DFT results

compound, symmetry, lab value, method, volume [Å³ per atom]
ordered Hg0.8Cd0.2Se, "I-4m2, #119", -, r²SCAN, 29
Sc7SbSe5, "Cmcm, #63", -, r²SCAN+rVV10, 21
MgZn15Ge16As8P24, P1, -, r²SCANh, 21
ZnCuAgGeTe4, "I-4, #82", -, r²SCAN+rVV10, 28
12R-FeLiRb2F6, -, volume = 14.37 Å³/atom (diffraction), r²SCAN+U, 14
W7OsS16, "Cm, #8", -, HSE06+D3, 17
CrNdO3, "Pnma, #62", volume = 11.43 Å³/atom (diffraction), r²SCAN+U+rVV10, 11
CdCa2Sb2, "Pnma, #62", "volume = 29.25 Å³/atom (120 K, diffraction)", r²SCAN+rVV10, 29